| compound | symmetry | case | observed | theory | V/N [Å3/atom] |
|---|---|---|---|---|---|
| BaTiP2 | P4/nmm | - | - | PBEsol | 24.6 |
| PtPdSi2 | P21/m | +2.4% biaxial strain in the (010) plane | - | PET-OMAD-S (machine-learned potential) | 14.9 |
| ordered Sn<sub>1.25</sub>Si<sub>0.75</sub>Pb | P3m1, #156 | +1.5% biaxial strain in the (11-20) plane | - | r2SCAN | 33.7 |
| B20 CoSi | P213 | -1.5% biaxial strain in the (110) plane | - | r2SCAN | 10.3 |
| YNi<sub>2</sub>Pb | P6<sub>3</sub>/mmc, #194 | - | - | r2SCAN | 18.2 |
| Mg<sub>3</sub>LaY<sub>2</sub>Ag<sub>3</sub> | Amm2, #38 | - | - | SevenNet-l3i5 (machine-learned potential) | 24.8 |
| CuNb<sub>2</sub>Sb<sub>3</sub> | P-4m2, #115 | - | - | PET-OMAD-S (machine-learned potential) | 19.3 |
| ordered CaMgSi<sub>0.75</sub>Ge<sub>0.25</sub> | I4mm, #107 | +0.5% biaxial strain in the (001) plane | - | HSE06 | 23.6 |
| ZnWO4 | P2/c | +2% uniaxial strain along [001] | unstrained ZnWO4 (P2/c): volume = 11.03 Å³/atom (diffraction) | HSE06 | 11.2 |
| Na<sub>2</sub>CAs<sub>2</sub> | I4/mmm, #139 | - | - | PET-MAD-S 1.6 (machine-learned potential) | 32.5 |
| Fe<sub>6</sub>ZrGe<sub>4</sub> | R-3m, #166 | spins parallel | - | PBEsol | 12.7 |
| Ta<sub>2</sub>Re<sub>4</sub>W | C2/m, #12 | - | - | r2SCAN | 15.7 |
| La2FeScSe6 | Fm-3m | at 2 GPa | - | CHGNet 0.3.0 (machine-learned potential) | 22.3 |
| VNi<sub>2</sub>Si | P2<sub>1</sub>/m, #11 | at 15 GPa | - | r2SCAN | 10.8 |
| Al<sub>4</sub>N<sub>3</sub>As | Cm, #8 | - | - | PET-OMat-S (machine-learned potential) | 13.3 |
| Y<sub>5</sub>O<sub>7</sub> | C2/m, #12 | +3% uniaxial strain along [010] | - | PET-OMat-S (machine-learned potential) | 14.0 |